First-principles data

| formula | space group | case | method | remark | calculated energy gap [eV] | measured |
|---|---|---|---|---|---|---|
| LaZn5 | P6/mmm | - | LDA (VWN) | - | 0.0 | - |
| AlBN2 | R3m | - | PBE+D3 | - | 3.2 | - |
| cristobalite-type BPO4 | I-4 | +1.5% biaxial strain in the (001) plane | HSE06@PBE | - | 9.5 | - |
| CaGaSiH | P3m1 | - | HSE06 | - | 0.6 | - |
| gallium(III) phosphide | - | - | GW (G₀W₀@PBE) | - | 2.1 | band gap = 2.35 eV (zincblende, 0 K) |
| ScInN2 | R-3m | -2.4% biaxial strain in the (10-10) plane | r²SCAN | - | 2.3 | - |
| zinc indate | Fd-3m | same cell size and shape as ZnGa2O4 | PBEsol | - | 2.1 | - |
| berndtite (tin(IV) sulfide) | P-3m1 | -1% (0001) biaxial strain | r2SCAN+D3(BJ) | - | 1.9 | SnS2 (P-3m1): band gap = 2.28 eV (single crystal, p-type, halogen-free vapor transport, 5% excess sulfur) |
| NbIr3 | Pm-3m | - | r2SCAN+rVV10 | - | 0.0 | - |
| indium(III) phosphide | - | - | GW (G₀W₀@LDA) | - | 1.2 | band gap = 1.34 eV (zincblende, 300 K, direct) |
| lithium carbodiimide | I4/mmm | +3% (001) biaxial strain | HSE06 | - | 4.8 | - |
| Nb4Fe3RuSb4 | P-43m | - | HSE06 | - | 1.1 | - |
| boron nitride | P-6m2 | biaxially strained by -3% in the (0001) plane, cell otherwise fixed | LDA | - | 4.4 | unstrained BN (P-6m2): optical gap = 6.04 eV (deep-UV cryogenic micro-photoluminescence of the exciton) |
| ordered Cd0.5Zn0.5Se | P-4m2 | - | PBEsol0 | - | 2.4 | Cd0.5Zn0.5Se (alloy, F-43m): band gap = 2.1 eV (experimental value quoted from Adachi's 2009 compilation) |
| MoGeC2 | R3m | - | PBEsol | - | 0.0 | - |
| Y2AlN3 | P-3m1 | - | rSCAN | - | 0.9 | - |
| FeSi-type ruthenium monosilicide | - | - | HSEsol | doubtful: the step to a band edge, which was taken from another method's bands, may not hold here | 0.6 | band gap = 0.31 eV (activated resistivity) |
| Y3Ag2Ir | P-3m1 | - | PBEsol | - | 0.0 | - |
| Cd2STe | P-4m2 | +1.5% biaxial strain in the (001) plane, other dimensions held | HSE06@PBE | - | 1.2 | - |
| YGaN2 | P3m1 | -0.75% (11-20) biaxial strain | PBEsol | - | 0.9 | - |
| TiMoCu2 | Pmmm | - | vdW-DF2 | - | 0.0 | - |
| AuCuIn | F-43m | on the lattice of AuAgIn | MS2 | - | 0.0 | - |
| tungsten | - | +1% (111) biaxial strain | r²SCAN | - | 0.0 | unstrained W (Im-3m): band gap = 0 eV (a metal, no gap) |
| Mo3Al | Pm-3m | on the lattice of Mo3Ni | PBE | - | 0.0 | unstrained Mo3Al (Pm-3n): band gap = 0 eV (a metal, no gap) |
| GeSiC2 | P-4m2 | - | GW (G₀W₀@PBE) | - | 2.2 | - |
| InB3N4 | P-43m | biaxially strained by +1.5% in the (001) plane, cell otherwise fixed | PBEsol+D3 | - | 3.2 | - |
| HfOs | Pm-3m | - | LDA | - | 0.0 | - |
| wurtzite cadmium(II) sulfide | P63mc | - | HSEsol | - | 2.1 | band gap = 2.45 eV (wurtzite) |
| ordered Hf0.5Zr0.5N | R3m | - | r²SCAN | - | 0.0 | - |
| AuPd2In | P-3m1 | on the lattice of AuAg2In | LAK | - | 0.0 | - |
| zinc telluride | - | - | r2SCAN+rVV10 | - | 1.8 | band gap = 2.25 eV (cubic, 300 K) |
| ordered Mg0.5Zn0.5O | P3m1 | +4.5% strain along [0001], no Poisson relaxation | LDA | - | 1.6 | Mg0.5Zn0.5O (alloy, P63mc): band gap = 4.5 eV (film) |